DFT results

formula; symmetry; case; theory; remark; result; measured
SrReF6; R-3; -; LDA; -; largest local spin magnetic moment μ_spin 2.439 μB; -
Cu2CoCrO4; P-3m1; spins 120° spiral; LDA+U; -; "largest local spin magnetic moment μ_spin 2.481 μB; total energy with respect to the solution started from parallel spins 0.001 meV per Cr atom"; -
MgCr2TaO6; R3; -; HSE06; -; largest local spin magnetic moment μ_spin 2.812 μB; -
BaAgCrTe3; P21/m; spins ferromagnetic; r²SCAN; -; largest local spin magnetic moment μ_spin 3.387 μB; -
CoCrS2Br2; -; 2D slab; PBEsol; -; largest local spin magnetic moment μ_spin 2.815 μB; -
Sc3FeO6; Cmc21; -; r²SCAN; not the ground state; "largest local spin magnetic moment μ_spin 3.935 μB; median of the optical transition energies 7.564 eV"; -
CaReF6; R-3m; -; AM05; -; largest local spin magnetic moment μ_spin 1.403 μB; -
SrMnBi2; I-4m2; at 6 GPa; PBEsol; -; largest local spin magnetic moment μ_spin 3.532 μB; SrMnBi2 (I4/mmm) at ambient pressure: ordered moment 3.75 μB (single crystal, for Mn, 10 K, single-crystal neutron diffraction)
BiGa2FeO6; R3; -; r2SCANh; not the ground state; largest local spin magnetic moment μ_spin 4.135 μB; -
U3O8; P-31m; +3.6% shear strain between [1-100] and [11-20]; PBEsol; -; "largest local spin magnetic moment μ_spin 0.751 μB; energy relative to the unstrained structure 3.967 meV atom⁻¹; τ_shear 2.669 GPa"; -
C4H24Cl2N8NiO8Te4; P-1; -; LDA; -; largest local spin magnetic moment μ_spin 0.584 μB; -
VPd5Te; P4/mmm; +1.5% uniaxial strain along [001], other dimensions held; HSE06; -; largest local spin magnetic moment μ_spin 1.945 μB; -
Au7AgCoSn3; Imm2; -; HISS; -; largest local spin magnetic moment μ_spin 1.972 μB; -
CsScMnI6; P312; -; r²SCAN; -; largest local spin magnetic moment μ_spin 4.483 μB; -
Sn2MnTe4; C2/m; spins 120° spiral; HSE06; -; largest local spin magnetic moment μ_spin 4.200 μB; -
Ni2ZrSnO6; R3; spins ferromagnetic; HLE17; -; largest local spin magnetic moment μ_spin 1.590 μB; -
Rb2MnBr4; I4/mmm; -; TASK; not the ground state; largest local spin magnetic moment μ_spin 4.559 μB; -
CoNb2O6; C2/m; -; TASK; -; largest local spin magnetic moment μ_spin 2.747 μB; -
MgMnMo2O8; P2; -; mTASK; -; largest local spin magnetic moment μ_spin 4.611 μB; -
scheelite GdNbO4; -; +2.4% biaxial strain in the (001) plane; HSE06; -; largest local spin magnetic moment μ_spin 6.845 μB; -
rocksalt NiO; -; +1.6% biaxial strain in the (001) plane; r²SCAN; not the ground state; "largest local spin magnetic moment μ_spin 1.695 μB; energy relative to the unstrained structure 5.670 meV atom⁻¹; mean in-plane stress σ_∥ (positive = tensile) 6.183 GPa"; unstrained NiO (rhombohedrally distorted rocksalt, antiferromagnetic, Fm-3m): ordered moment 1.9 μB (for Ni, 7.7 K, neutron powder diffraction)
H4FeO2Cl2; C2/m; +1.5% uniaxial strain along [001]; B3LYP; -; largest local spin magnetic moment μ_spin 3.640 μB; -
Cr2CdC; Cm; spins 120° spiral; PBEsol; doubtful; largest local spin magnetic moment μ_spin 0.000 μB; -
RbErS2; R-3m; -2% uniaxial strain along [1-100]; HSE06; -; largest local spin magnetic moment μ_spin 2.964 μB; -
BaFeO2H; P4/mmm; spins parallel; HSE06; -; largest local spin magnetic moment μ_spin 4.172 μB; -
RbCrF3; C2/m; -; ωB97X; -; largest local spin magnetic moment μ_spin 3.684 μB; -
ZnCrSi4O10; P4/ncc; -; PBEsol; -; largest local spin magnetic moment μ_spin 3.168 μB; -
β-Cr2P2O7; -; -; r²SCAN; -; largest local spin magnetic moment μ_spin 3.740 μB; -
SrMg2NiF8; P2/m; spins parallel; rVV10+U; -; largest local spin magnetic moment μ_spin 1.770 μB; -
BaAl2V2O8; P-3; -; PBEsol+SOC; -; "largest local spin magnetic moment μ_spin 0.919 μB; largest single-atom μ_orb (magnitude) 0.027 μB"; -
Cs2NaSmCl6; Fm-3m; -; PBEsol+SOC; -; "largest local spin magnetic moment μ_spin 4.975 μB; largest single-atom μ_orb (magnitude) 2.442 μB"; -
SrRuFeO6; P312; -; PBEsol; doubtful; largest local spin magnetic moment μ_spin 1.716 μB; -